Simulation summary

compound, space group, case, theory, remark, top optical phonon [cm⁻¹], experiment
Cd1 In4 O8 Zn1, #216, -, MACE-MPA-0 (machine-learned potential), without LO-TO splitting, 596, -
Ge1 Si1 Sn1, #8, "+1.6% (100) biaxial strain, out-of-plane dimension fixed", SevenNet-l3i5 (machine-learned potential), without LO-TO splitting, 335, -
Cd2 I1 P1, #156, -, PET-OMAD-S (machine-learned potential), without LO-TO splitting, 317, -
Ge1 Si7, #25, at p = 1 GPa, Tersoff (force field), without LO-TO splitting, 539, -
In1 Te1, #194, lattice fixed to that of InSe, LDA, without LO-TO splitting, 257, -
MgInAlO4, R3m, "+2% uniaxial strain along [1-100], other dimensions held", SevenNet-0 (machine-learned potential), without LO-TO splitting, 657, -
Al2 Co1 Cu1, #123, -, PET-OMat-S (machine-learned potential), without LO-TO splitting, 348, -
Al1 Ga1 In2 Se6, #187, -, PBEsol, without LO-TO splitting, 353, -
Au1 In5 S8, #216, -, PET-MAD-S 1.6 (machine-learned potential), without LO-TO splitting, 361, -
C, -, "atomically thin sheet, strained -1.2% along both in-plane axes", LDA, without LO-TO splitting, 1698, -
AgCuHgI4, P222, -, GFN1-xTB (tight binding), without LO-TO splitting, 177, -
O5 Ta2, #12, -, PET-OMat-S (machine-learned potential), without LO-TO splitting, 973, -
Fe3 Mo3 Sn2, #38, -, MACE-MPA-0 (machine-learned potential), without LO-TO splitting, 187, -
Ge3 Si1, #156, "(0001) biaxial strain, ε = +0.75%", GFN1-xTB (tight binding), without LO-TO splitting, 315, -
β-LiAl, -, "(001) biaxial strain, ε = -0.75%", PBEsol, without LO-TO splitting, 373, -
Cu2H2OS, Pm, -0.8% biaxial strain in the (001) plane, MACE-MPA-0 (machine-learned potential), without LO-TO splitting, 3466, -
HfZr, P-6m2, +2% biaxial strain in the (0001) plane, PBEsol, without LO-TO splitting, 139, -
C1 Nb1 Si1 Ta1, #160, -, PET-OMAD-S (machine-learned potential), without LO-TO splitting, 663, -
C2 Ta1 W1, #123, -, r2SCAN, without LO-TO splitting, 599, -
Al2NP, R3m, -, PBEsol, without LO-TO splitting, 641, -
InGaTe2, I222, -, PBE, without LO-TO splitting, 195, -
Cs5RbCl6, P2/m, -, WC, without LO-TO splitting, 154, -
VZrCN, P3m1, -, SevenNet-0 (machine-learned potential), without LO-TO splitting, 591, -
Ga1 P1, -, lattice fixed to that of AlP, PBE, without LO-TO splitting, 344, unstrained Ga1 P1 (F-43m): highest zone-centre phonon = 364.2 cm⁻¹ (far-infrared ellipsometry)